According to PBE0, NiWO4 [P2/c] (on the r2SCAN+U structure) has a calculated least direct gap of 4.88 eV. When NiWO4 (P2/c) is measured, the smallest direct gap is 3.0 eV (nanostructure, UV-Vis-NIR absorbance).
According to LC-ωPBE, Gd3Ga5O12 (GGG) [Ia-3d] (structure from r2SCAN relaxation) has a calculated band gap of 10.63 eV. In experiments on it, the band gap is 5.7 eV (garnet, 298 K).
According to revTPSS, CuInTe2 (copper indium ditelluride) [I-42d] has an elastic constant C33 of 63.4 GPa, an elastic constant C44 of 27.1 GPa and an elastic constant C66 of 27.7 GPa.
According to r²SCANh, RbTiO(AsO4) (RTA) [Pna21] has a static dielectric constant of 16.9.
According to DFT (LDA), L10 TiRh has a net magnetic moment of 0.00 μB/atom.
At the SCAN level, zinc-blende copper monochloride shows a lattice constant a of 5.346 Å. Experiment gives it a = 5.416 Å (sphalerite, 298 K).
At the DFT (PBEsol) level, LaNiC2 [Amm2] shows a volume of 13.5 Å³/atom.
At the vdW-DF2 level, Si2ON2 (disilicon dinitride oxide) [Cmc21] shows a bulk modulus of 128 GPa.